DFT results

## Ba2N [P-6m2]
rev-vdW-DF2 results
average volume per atom: 33.7 Å^3/atom
observed: Ba2N (R-3m): volume = 35.03 Å³/atom (293 K, diffraction)

## Li2MgGeTe4 [I-4]
r²SCAN results
formation energy: -0.73 eV atom⁻¹

## MgZn3O4 [R3m]
r²SCAN results
shear modulus G: 44 GPa
Young's modulus: 119 GPa

## LiYMg2Cd4Te8 [P-3m1]
HSEsol results
calculated energy gap: 1.89 eV

## ordered Ta2.5Nb0.5Re2(110) surface [P4/mmm, tetragonal]
r²SCAN results
specific surface energy: 3.24 J/m^2

## La3Pd3Se4(310) surface [I-43d, cubic]
r²SCAN results
specific surface energy: 0.51 J/m^2

## Tl2SiTe3 [Pnma, orthorhombic]
vdW-DF-cx results
average volume per atom: 32.2 Å^3/atom

## YZrTaO6 [P312]
PBE0 results
net magnetization: 0.00 Bohr magnetons per atom